At the SCAN+rVV10 level, Ga2Ir3Sr in P6/mmm (remark: doubtful) shows a DOS within ~0.2 eV of EF of 0.539 states/eV per atom. According to PET-OMat-S (machine-learned potential), Ga13C2 in R-3m has a bulk modulus of 58 GPa. When C10H8BCl2N2 (P-1) at ambient pressure is measured, the volume is 11.18 Å³/atom (100 K, diffraction). According to r2SCAN+D3(BJ), C10H8BCl2N2 in P-1 (at 2 GPa) (remark: doubtful: the cell isn't fully relaxed) has an average volume per atom of 9.7 Å³/atom. According to GGA-PBEsol, AuNi4Hf in F-43m has a lowest ω_opt(Γ) (< 0 if imaginary) of 123.6 cm⁻¹. At the rVV10 level, VZr2HfTe8 in P2/m shows an average volume per atom of 30.2 Å³/atom. Experiment gives InSe (phase not stated) a formation enthalpy of -28.2 kcal/mol (298 K, combustion calorimetry). According to vdW-DF3-opt2, epsilon-InSe in P-6m2 has an E_form of -0.48 eV per atom. According to GGA-PBEsol, Bi2SrO6 in P-31m (at 2.5 GPa) has a conduction-band effective mass of 0.37 m_e. At the EAM (force field) level, Ta5Ti2 in R-3m (-1% uniaxial strain along [11-20]) shows an average volume per atom of 17.8 Å³/atom. At the r2SCAN+D3(BJ) level, Nb2Ta2S5Se3 in P3m1 (at 3 GPa) shows an average volume per atom of 19.1 Å³/atom. At the r²SCAN level, Co10TiNb in P312 (at 1.5 GPa) (remark: doubtful) shows an a-axis length of 4.390 Å, a cell parameter along the c axis of 8.248 Å, a density of 8.808 g cm⁻³, a mean nearest-neighbour distance of 2.492 Å and an average nearest-neighbor distance at the 12-coordinate Ti site of 2.525 Å. At the MACE-MPA-0 (machine-learned potential) level, AgPS2 in P4mm shows a lowest ω_opt(Γ) (< 0 if imaginary) of -233.6 cm⁻¹. According to HSE, In5Zr4Zn in P4/mmm has a computed energy gap of 0.00 eV. At the r²SCAN level, Ca4HgSn2 in R-3m shows an E_form of -0.74 eV per atom. According to PET-OMat-S (machine-learned potential), PbZnBiH in P3m1 has an average volume per atom of 22.7 Å³/atom. At the r²SCAN level, Ca2Pd6Ga in C2/m (+1% uniaxial strain along [100]) shows a largest Pd–ligand distance in the first coordination shell of 3.213 Å and a mean transverse normal strain of -0.338 %. At the GGA-PBEsol level, MoRu2TiN4 in P-3m1 (at 9 GPa) shows an average volume per atom of 9.4 Å³/atom.